Computed values

SCAN run on A15 V3Pb (Pm-3n), -1.6% uniaxial strain along [111] finished: density of states within about 0.2 eV of the Fermi level = 1.137 states/eV per atom
LAK run on MgSc2V2Cd (Cmmm, No. 65) finished: density of states within about 0.2 eV of the Fermi level = 0.522 states/eV per atom
r2SCAN+rVV10 run on Co2TiAl4 (Cm, No. 8) finished: density of states within about 0.2 eV of the Fermi level = 0.555 states/eV per atom
DFT (PBEsol) run on NaInCu2O4 (Amm2, No. 38) finished: density of states within about 0.2 eV of the Fermi level = 0.243 states/eV per atom
PBE+D3(BJ) run on InB3N3As (Pmm2, No. 25) finished: density of states within about 0.2 eV of the Fermi level = 0.197 states/eV per atom
optB88-vdW run on HfZr4N5 (Immm, No. 71), under an applied pressure of 4 GPa finished: density of states within about 0.2 eV of the Fermi level = 0.312 states/eV per atom
revPBE run on Zr2PO (R-3m, No. 166), under an applied pressure of 7.5 GPa (remark: doubtful: the average over energy may be far from the value at the Fermi level itself, and can even change the other way) finished: density of states within about 0.2 eV of the Fermi level = 0.536 states/eV per atom
DFT (PBEsol) run on Cr3Si-type Nb3Sb, -2% (111) biaxial strain finished: density of states within about 0.2 eV of the Fermi level = 0.552 states/eV per atom, energy relative to the unstrained cell = 14.00 meV/atom, mean in-plane stress, positive in tension = -6.516 GPa
DFT (PBE) run on LaFeO3 (Pm-3m, No. 221) finished: density of states within about 0.2 eV of the Fermi level = 0.440 states/eV per atom, spin polarisation near the Fermi level = -56.66 %, largest spin moment on one atom = 2.699 μB; vs experiment: LaFeO3 (orthorhombic perovskite, Pnma): ordered moment = 4.6 μB (for Fe)
DFT (PBEsol) run on VGe2Sb (R3m, No. 160), +1.6% (0001) biaxial strain finished: density of states within about 0.2 eV of the Fermi level = 0.765 states/eV per atom, mean Fermi velocity = 2.439 10⁵ m/s, energy relative to the unstrained cell = 3.496 meV/atom, mean in-plane stress, positive in tension = 1.869 GPa
r2SCAN+D3(BJ) run on HgBr (P63mc) (remark: doubtful) finished: density of states within about 0.2 eV of the Fermi level = 0.457 states/eV per atom, mean Fermi velocity = 3.524 10⁵ m/s
DFT (PBE) run on InTe2 (P-3m1, No. 164), +1% (001) biaxial strain finished: density of states within about 0.2 eV of the Fermi level = 0.578 states/eV per atom, energy relative to the unstrained cell = 0.963 meV/atom, mean in-plane stress, positive in tension = 0.578 GPa
DFT (PBEsol) run on AgIn4AuSn4 (C2), +2.4% biaxial strain in the (010) plane (remark: doubtful) finished: density of states within about 0.2 eV of the Fermi level = 0.537 states/eV per atom, energy relative to the unstrained cell = 3.636 meV/atom
DFT (r2SCAN) run on PdPb2 (I4/mcm, No. 140), -1% (001) biaxial strain finished: density of states within about 0.2 eV of the Fermi level = 0.485 states/eV per atom, energy relative to the unstrained cell = 1.784 meV/atom, mean in-plane stress, positive in tension = -1.137 GPa
DFT (r2SCAN) run on CoCu2 (I4/mmm, No. 139), +2% biaxial (110) strain at constant perpendicular cell length finished: density of states within about 0.2 eV of the Fermi level = 0.629 states/eV per atom, mean Fermi velocity = 4.581 10⁵ m/s, spin polarisation near the Fermi level = -56.26 %, largest spin moment on one atom = 1.891 μB
DFT (PBEsol) run on Fe2PtNi (Pmmm, No. 47) finished: density of states within about 0.2 eV of the Fermi level = 0.640 states/eV per atom, mean Fermi velocity = 4.047 10⁵ m/s, spin polarisation near the Fermi level = -40.04 %, largest spin moment on one atom = 2.670 μB
DFT (PBE) run on HfVO4 (R-3m, No. 166) finished: density of states within about 0.2 eV of the Fermi level = 0.476 states/eV per atom, spin polarisation near the Fermi level = 100 %, largest spin moment on one atom = 1.094 μB
DFT (PBE) run on Pt3IrAl4 (R3, No. 146) finished: density of states within about 0.2 eV of the Fermi level = 0.450 states/eV per atom
DFT (PBE) run on AgIn2 (I4/mmm, No. 139), under an applied pressure of 0.5 GPa finished: density of states within about 0.2 eV of the Fermi level = 0.433 states/eV per atom, mean Fermi velocity = 11.50 10⁵ m/s
DFT (r2SCAN) run on NaCl-type InSb, -0.5% uniaxial strain parallel to [111] (remark: doubtful: the k-mesh, or the interpolation on it, may be too coarse) finished: density of states within about 0.2 eV of the Fermi level = 0.606 states/eV per atom, mean Fermi velocity = 9.816 10⁵ m/s
LDA (VWN) run on Sn3TeSe5 (P3m1, No. 156) finished: density of states within about 0.2 eV of the Fermi level = 0.208 states/eV per atom
DFT (r2SCAN) run on TaV4Mo (F-43m, No. 216) (remark: doubtful) finished: density of states within about 0.2 eV of the Fermi level = 0.360 states/eV per atom
PBE+D3(BJ) run on HfSnS3Se (Cm), +2% biaxial strain in the (001) plane (remark: doubtful) finished: density of states within about 0.2 eV of the Fermi level = 0.088 states/eV per atom
DFT-LDA run on TiSnS3Te (P3m1, No. 156), +0.5% (0001) biaxial strain (remark: doubtful) finished: density of states within about 0.2 eV of the Fermi level = 0.194 states/eV per atom